First-principles data

r2SCAN predicts that O6Ti2Zr (Cm) has a computed minimum direct band gap of 3.436 eV.
r²SCAN0 predicts that AlInN4Sc2 (Cmmm) (-2% biaxial strain in the (100) plane) has a computed minimum direct band gap of 2.937 eV.
LDA gives CuLu3O6 (P-1) (+1% uniaxial strain along [100]) a computed minimum direct band gap of 0.825 eV.
AM05 gives Cs2LiTlCl6 (Fm-3m) (+1% biaxial strain in the (001) plane) a computed minimum direct band gap of 1.593 eV.
HSE06 gives Ga2InN6Sc3 (P3m1) (on the lattice of Sc3InAl2N6) a computed minimum direct band gap of 2.107 eV.
PBE0 gives AlBiS3 (P21/m) a computed minimum direct band gap of 2.788 eV.
r2SCAN gives BaCO3 (R32) a computed minimum direct band gap of 4.799 eV.
r2SCAN predicts that AlGa4InSb6 (P3m1) (remark: doubtful: the gap is so narrow that the bands may be crossed or inverted) has a computed minimum direct band gap of 0.132 eV.
LMBJ gives AsGa3P2 (Pmn21) (on the lattice of Al3P2As) a computed minimum direct band gap of 2.129 eV.
LDA predicts that Sc2AlF9 (P-3m1) (-2.4% biaxial strain in the (0001) plane) has a computed minimum direct band gap of 6.699 eV.
PBEsol predicts that AsAtS (P21/m) has a computed minimum direct band gap of 0.956 eV.
HSE06 gives CdHgMg2Se4 (Pm) (+1% biaxial strain in the (100) plane) a computed minimum direct band gap of 1.736 eV.
mBEEF predicts that α-quartz SiO2 (P3221) (at 4 GPa) has a computed minimum direct band gap of 7.448 eV. In experiments on SiO2 (P42/mnm) at ambient pressure, the optical gap is 8.75 eV (single crystal, 290 K, optical absorption threshold).
LDA gives AlAuHf (F-43m) (+1% biaxial strain in the (001) plane) a computed minimum direct band gap of 0.595 eV.
r²SCAN+D3(BJ) predicts that Na2CsNbO4 (I-42m) has a computed minimum direct band gap of 4.590 eV.
LDA predicts that Ba3HfSnPbO9 (P3m1) has a computed minimum direct band gap of 1.648 eV.